{"compound": "CaInUCl6", "space_group": "P-31c", "method": "r2SCAN+U shifted to the HSE06 gap", "n_∞": 1.78, "ε_inf": 3.16, "refractive index at 589 nm": 1.83, "optical birefringence (λ → ∞)": 0.021, "589 nm birefringence": 0.024, "constringence": 16}
{"compound": "NaRa4CuO4(CO3)2", "space_group": "I-42m", "method": "r2SCAN shifted to the HSE06 gap", "n_∞": 1.87, "ε_inf": 3.49, "refractive index at 589 nm": 1.92, "optical birefringence (λ → ∞)": 0.079, "589 nm birefringence": 0.118, "constringence": 20}
{"compound": "CeGdO2S", "space_group": "P3m1", "method": "r2SCAN shifted to the HSE06 gap", "n_∞": 2.15, "ε_inf": 4.61, "refractive index at 589 nm": 2.24, "optical birefringence (λ → ∞)": 0.013, "589 nm birefringence": 0.040, "constringence": 9.4}
{"compound": "SrYAgSe3", "space_group": "C2/m", "method": "r2SCAN+rVV10 shifted to the HSE06 gap", "n_∞": 2.57, "ε_inf": 6.60, "refractive index at 589 nm": 2.82, "optical birefringence (λ → ∞)": 0.043, "589 nm birefringence": 0.075, "E_onset (direct absorption, α = 1/μm) [eV]": 2.16}
{"compound": "Cs2ZnNp2S6", "space_group": "C2/m", "method": "r2SCAN+rVV10 shifted to the HSE06 gap", "n_∞": 2.20, "ε_inf": 4.85, "refractive index at 589 nm": 2.35, "optical birefringence (λ → ∞)": 0.221, "589 nm birefringence": 0.324, "E_onset (direct absorption, α = 1/μm) [eV]": 2.44}
{"compound": "C17H16INO2", "space_group": "P21", "method": "r2SCAN+rVV10 shifted to the HSE06 gap", "n_∞": 1.80, "ε_inf": 3.23, "refractive index at 589 nm": 1.85, "optical birefringence (λ → ∞)": 0.091, "589 nm birefringence": 0.095, "constringence": 19}
{"compound": "NaIn2UCl6", "space_group": "R3", "method": "r2SCAN+U shifted to the HSE06 gap", "n_∞": 1.88, "ε_inf": 3.52, "refractive index at 589 nm": 1.95, "optical birefringence (λ → ∞)": 0.004, "589 nm birefringence": 0.004, "E_onset (direct absorption, α = 1/μm) [eV]": 2.81}
{"compound": "Na2MnFeO4", "space_group": "P2/m", "method": "r2SCAN+U shifted to the HSE06 gap", "n_∞": 2.04, "ε_inf": 4.18, "refractive index at 589 nm": 2.17, "optical birefringence (λ → ∞)": 0.389, "589 nm birefringence": 0.567, "E_onset (direct absorption, α = 1/μm) [eV]": 2.64}
{"compound": "C13H10Br2N2O", "space_group": "C2/c", "method": "r2SCAN+rVV10 shifted to the HSE06 gap", "n_∞": 1.84, "ε_inf": 3.39, "refractive index at 589 nm": 1.90, "optical birefringence (λ → ∞)": 0.369, "589 nm birefringence": 0.423, "constringence": 21}
{"compound": "Cu3TaS4", "space_group": "Pmn21", "method": "r2SCAN shifted to the HSE06 gap", "n_∞": 3.09, "ε_inf": 9.54, "refractive index at 589 nm": 3.97, "optical birefringence (λ → ∞)": 0.093, "589 nm birefringence": 0.160, "E_onset (direct absorption, α = 1/μm) [eV]": 2.12, "measured": "Cu3TaS4 (P-43m): refractive index = 2.45 (film, at 477 nm, optical interference fringes)"}
{"compound": "ZnPuF6·3H2O", "space_group": "C2/c", "method": "r2SCAN shifted to the HSE06 gap", "n_∞": 1.56, "ε_inf": 2.44, "refractive index at 589 nm": 1.58, "optical birefringence (λ → ∞)": 0.039, "589 nm birefringence": 0.042, "constringence": 48}
{"compound": "BaPb2Ti2O7", "space_group": "R32", "method": "r2SCAN shifted to the HSE06 gap + SOC", "n_∞": 1.99, "ε_inf": 3.95, "refractive index at 589 nm": 2.05, "optical birefringence (λ → ∞)": 0.115, "589 nm birefringence": 0.132, "constringence": 22}
{"compound": "Ag2SeO4", "space_group": "Fddd", "method": "r2SCAN shifted to the HSE06 gap", "n_∞": 1.93, "ε_inf": 3.71, "refractive index at 589 nm": 1.99, "optical birefringence (λ → ∞)": 0.021, "589 nm birefringence": 0.025, "E_onset (direct absorption, α = 1/μm) [eV]": 2.78}
{"compound": "Rb4Au2IBr", "space_group": "P2/m", "method": "r2SCAN+rVV10 shifted to the HSE06 gap", "n_∞": 1.89, "ε_inf": 3.56, "refractive index at 589 nm": 1.99, "optical birefringence (λ → ∞)": 0.015, "589 nm birefringence": 0.033, "constringence": 11}
{"compound": "zavaritskite (BiOF)", "method": "r2SCAN shifted to the HSE06 gap", "n_∞": 2.13, "ε_inf": 4.52, "refractive index at 589 nm": 2.18, "optical birefringence (λ → ∞)": 0.091, "589 nm birefringence": 0.101, "constringence": 29, "measured": "refractive index = 2.213 (zavaritskite, at 589 nm)"}
{"compound": "CsAtF", "space_group": "I4/mmm", "method": "r2SCAN+rVV10 shifted to the HSE06 gap", "n_∞": 1.93, "ε_inf": 3.74, "refractive index at 589 nm": 2.03, "optical birefringence (λ → ∞)": 0.534, "589 nm birefringence": 0.657, "E_onset (direct absorption, α = 1/μm) [eV]": 2.60}
{"compound": "Tl2ZrBr2Cl4", "space_group": "C2/m", "method": "r2SCAN+rVV10 shifted to the HSE06 gap", "n_∞": 2.06, "ε_inf": 4.25, "refractive index at 589 nm": 2.14, "optical birefringence (λ → ∞)": 0.007, "589 nm birefringence": 0.009, "constringence": 19}
{"compound": "La2MnTiS6", "space_group": "P21/c", "method": "r2SCAN shifted to the HSE06 gap", "n_∞": 2.96, "ε_inf": 8.76, "refractive index at 589 nm": 3.73, "optical birefringence (λ → ∞)": 0.103, "589 nm birefringence": 0.532, "E_onset (direct absorption, α = 1/μm) [eV]": 1.88}
{"compound": "KAg2AsCl6", "space_group": "R3", "method": "r2SCAN+rVV10 shifted to the HSE06 gap", "n_∞": 1.99, "ε_inf": 3.95, "refractive index at 589 nm": 2.06, "optical birefringence (λ → ∞)": 0.031, "589 nm birefringence": 0.039, "constringence": 19}
{"compound": "Sr3Cr2O8", "space_group": "P1", "method": "r2SCAN+U shifted to the HSE06 gap", "n_∞": 2.03, "ε_inf": 4.10, "refractive index at 589 nm": 2.22, "optical birefringence (λ → ∞)": 0.069, "589 nm birefringence": 0.141, "E_onset (direct absorption, α = 1/μm) [eV]": 2.34}
{"compound": "SrRhF5", "space_group": "P21/c", "method": "r2SCAN shifted to the HSE06 gap", "n_∞": 1.67, "ε_inf": 2.77, "refractive index at 589 nm": 1.69, "optical birefringence (λ → ∞)": 0.057, "589 nm birefringence": 0.068, "constringence": 31}
{"compound": "MnH2Se2O8", "space_group": "P21/c", "method": "r2SCAN+U shifted to the HSE06 gap", "n_∞": 1.70, "ε_inf": 2.91, "refractive index at 589 nm": 1.73, "optical birefringence (λ → ∞)": 0.040, "589 nm birefringence": 0.042, "constringence": 38}
{"compound": "Cu2SnI4", "space_group": "C2/m", "method": "r2SCAN+rVV10 shifted to the HSE06 gap", "n_∞": 2.46, "ε_inf": 6.07, "refractive index at 589 nm": 2.67, "optical birefringence (λ → ∞)": 0.148, "589 nm birefringence": 0.204, "E_onset (direct absorption, α = 1/μm) [eV]": 2.91}
{"compound": "K2Na(CO3)(HCO3)·2H2O", "space_group": "Pnma", "method": "r2SCAN+rVV10 shifted to the HSE06 gap", "n_∞": 1.49, "ε_inf": 2.23, "refractive index at 589 nm": 1.50, "optical birefringence (λ → ∞)": 0.119, "589 nm birefringence": 0.125, "constringence": 75}